GeSi4C5 (space group R3m) / PET-OMat-S (machine-learned potential) / shear modulus (Hill average) 175.1 GPa / Young's modulus (Hill average) 406.6 GPa / elastic constant C11 457.1 GPa / elastic constant C12 94.96 GPa / elastic constant C13 47.85 GPa / elastic constant C33 503.8 GPa
HfSeTe (space group P2/m), +1.2% axial strain in the [100] direction / PBE+D3(BJ) (remark: without LO-TO splitting) / highest zone-center phonon frequency 204 cm⁻¹
Cu2InO4Sc (space group P-3m1) / GW (G₀W₀@PBE) / computed band gap 1.59 eV
molybdenum diselenide, sheet, keeping the MoS2 lattice / LDA / electron affinity 4.07 eV
AgLiS6Ta2 (space group Cmmm) / PET-MAD-S 1.6 (machine-learned potential) / volume 20.3 Å³ per atom
As4Ga3In2P (space group R3m), pressure: 4 GPa / PBEsol / volume 23.0 Å³ per atom
Mo4SSe7 (space group Pm), uniaxial ε_[100] = +2%, ε_⊥ = 0 / GLLB-SC / computed band gap 1.13 eV
GeO6Sr2Ti (space group Fm-3m) / PBEsol+U (remark: doubtful) / hole mass (harmonic mean over directions) 1.049 m_e
Al3As2Sb (space group P3m1) / PBE+D2 / volume 24.5 Å³ per atom
CsCl-type RhZn / LDA / density of states within about 0.2 eV of the Fermi level 0.778 states/eV per atom / mean Fermi velocity 4.727 10⁵ m/s / shear modulus (Hill average) 97.24 GPa / Young's modulus (Hill average) 254.8 GPa / elastic constant C11 298.4 GPa / elastic constant C12 186.6 GPa
BiO3Ru (space group R3m) / PBEsol / density of states within about 0.2 eV of the Fermi level 0.668 states/eV per atom / spin polarisation near the Fermi level -2.42 % / largest spin moment on one atom 0.226 μB
HO3Ta (space group R-3) / RPBE / mean electron effective mass 0.73 electron masses
O3Se3TeW (space group Cmm2), pressure: 2 GPa / PET-OMAD-S (machine-learned potential) / volume 24.7 Å³ per atom
TaNb2Ru9 (space group Cmmm), +1.6% biaxial strain in the (100) plane, other dimensions held / PBEsol / computed band gap 0.00 eV
cubic perovskite YAlO3 (space group Pm-3m), at 5 GPa / LDA / volume 9.5 Å³ per atom [observed: YAlO3 (P63/mmc) at ambient pressure: volume 12.34 Å³/atom (diffraction)]
CCa2LaP (space group P4mm) / PET-OMAD-S (machine-learned potential) / bulk modulus 47 GPa
HfZr2Ti2N5 (space group I4/mmm), -1.2% biaxial strain in the (110) plane / SevenNet-0 (machine-learned potential) / energy relative to the unstrained cell 6.513 meV/atom / mean in-plane stress, positive in tension -7.979 GPa
MoW5 (space group Cmmm) / MACE-MPA-0 (machine-learned potential) / volume 16.0 Å³ per atom
Ba2PbZrO6 (space group P4/mmm) / PBEsol / formation energy -2.58 eV per atom
γ′-CFe4 (space group Pm-3m) / PBE / density of states within about 0.2 eV of the Fermi level 1.039 states/eV per atom / spin polarisation near the Fermi level -75.59 % / shear modulus (Hill average) 45.87 GPa / Young's modulus (Hill average) 128.7 GPa / elastic constant C11 348.6 GPa / elastic constant C12 157.1 GPa
Cd5S3Se3Zn (space group P3m1) / revPBE / mean electron effective mass 0.10 electron masses
β-molybdenum disilicide (space group P6_222), +0.8% axial strain in the [1-100] direction / HSEsol / computed band gap 0.53 eV
B20 PtAl (space group P213), at 6 GPa / PBE (remark: doubtful) / density of states within about 0.2 eV of the Fermi level 0.160 states/eV per atom
Pb3ZnS4 (space group R-3m) / SCAN / computed smallest direct gap 0.779 eV